Simulation summary

Crystal, Space group, System, Theory, Remark, top zone-centre optical mode [1/cm], measured
HfZr2Nb2N5, Immm, -, PET-OMat-S (machine-learned potential), without LO-TO splitting, 532, -
Heusler Co2MnSi, Fm-3m, -, r2SCAN, without LO-TO splitting, 328, -
KLiN2Zr, No. 115, -, PET-OMat-S (machine-learned potential), without LO-TO splitting, 575, -
Mo2W, No. 164, -, PBEsol, without LO-TO splitting, 241, -
wurtzite InSb, No. 186, "biaxial ε∥ = -1.6%, (0001) plane", PBE, without LO-TO splitting, 172, "unstrained InSb (zinc blende, F-43m): highest zone-centre phonon 180 cm⁻¹ (Raman spectroscopy)"
beta-CSi, -, "biaxial ε∥ = +3%, (001) plane", PBEsol, without LO-TO splitting, 753, "unstrained CSi (3C (zinc blende), F-43m): highest zone-centre phonon 797.5 cm⁻¹ (292 K, FTIR reflectance)"
Co3GeIrSi3, No. 146, under 2.5 GPa, PBE, without LO-TO splitting, 399, -
MnFe6Co, P4/mmm, -, MEAM (force field), without LO-TO splitting, 285, -
GaN4ScY2, No. 10, -, r2SCAN, without LO-TO splitting, 631, -
MoPt, No. 123, keeping the CoPt lattice, r2SCAN, without LO-TO splitting, 257, -
PbPd2V, No. 225, -, PET-OMat-S (machine-learned potential), not the ground state; without LO-TO splitting, 144, -
C11b Al2Fe, -, -, PBEsol, without LO-TO splitting, 471, -
NbW3S2Se6, P3m1, -, GFN1-xTB (tight binding), without LO-TO splitting, 415, -
Al2C3Zr5, No. 166, -, PET-OMAD-S (machine-learned potential), without LO-TO splitting, 577, -
S2Zr, No. 164, "biaxial ε∥ = -2.25%, (0001) plane", PBE+D3(BJ), without LO-TO splitting, 342, "unstrained S2Zr (1T trigonal (phase I), P-3m1): highest zone-centre phonon 332.7 cm⁻¹ (powder, Raman scattering)"
F5Fe4Se3, No. 63, -, PET-OMat-S (machine-learned potential), not the ground state; doubtful: it relaxed to a cell whose proportions differ from the given one's by over 8%; without LO-TO splitting, 417, -
AlAs3In2, No. 119, "ε = -3% along [110], all other strain components zero", r2SCAN, without LO-TO splitting, 362, -
alpha-Mg3Sb2, -, "ε_biax = -2.25% in the (0001) plane, all other strains zero", r2SCAN, without LO-TO splitting, 266, -
CoPd2Fe, P2/m, -, PET-OMat-S (machine-learned potential), without LO-TO splitting, 255, -
BaGa2H2, P-3m1, -, r2SCAN, without LO-TO splitting, 1478, -
MoSSe, -, "2D form, uniaxial Δa/a0 = +3.6% at fixed transverse dimensions, with a the shortest lattice vector", GFN1-xTB (tight binding), without LO-TO splitting, 368, -
Ga4SSeTe2, No. 156, "biaxial ε∥ = -1.2%, (0001) plane", PET-MAD-S 1.6+D3(BJ) (machine-learned potential), without LO-TO splitting, 314, -
O4SiTi, No. 65, "ε_biax = +3% in the (001) plane, all other strains zero", PET-MAD-S 1.6 (machine-learned potential), without LO-TO splitting, 803, -
BN, No. 187, "biaxial ε∥ = +4.5%, (0001) plane", r²SCAN+rVV10, without LO-TO splitting, 1133, "unstrained BN (hexagonal, AA' stacking, P63/mmc): highest zone-centre phonon 1367 cm⁻¹ (infrared spectroscopy)"
InN3Sc2, No. 139, "ε = -2.25% along [001], all other strain components zero", PBE, without LO-TO splitting, 591, -
GaP3Y2, No. 187, -, PET-OMAD-S (machine-learned potential), without LO-TO splitting, 292, -
half-Heusler PtSbY, -, "biaxial ε∥ = +1%, (001) plane", PBEsol, without LO-TO splitting, 187, -
Cl6Cs2InLi, No. 123, -, MACE-MPA-0 (machine-learned potential), doubtful: it relaxed to a cell whose proportions differ from the given one's by over 8%; without LO-TO splitting, 301, "Cl6Cs2InLi (R-3m): highest zone-centre phonon 321 cm⁻¹ (powder, Raman)"
AsBr8Ta, No. 10, -, PET-OMat-S+D3(BJ) (machine-learned potential), without LO-TO splitting, 249, -
S2W, No. 194, "biaxial ε∥ = +2.4%, (0001) plane", PBE+D3(BJ), without LO-TO splitting, 427, "unstrained S2W (P63/mmc): highest zone-centre phonon 438.3 cm⁻¹ (powder, 300 K, infrared reflectance)"
HgZnSeTe, R3m, -2% biaxial strain in the (10-10) plane, Stillinger-Weber (force field), without LO-TO splitting, 311, -
S2SeZn3, No. 119, -, PBE, without LO-TO splitting, 310, -